## SrCuSi3 (space group I4mm)
linear response in PBEsol results
λ: 0.33

## SnSbTe2 (space group R-3m)
r2SCAN results
E_f: -0.05 eV atom⁻¹

## SrLaNi4P4 (space group P4/mmm)
r2SCAN results
volume per atom: 16.4 A^3/atom

## Nb3Au2 (space group I4/mmm)
r2SCAN results
volume per atom: 17.7 A^3/atom
experiment: volume = 17.34 Å³/atom (diffraction)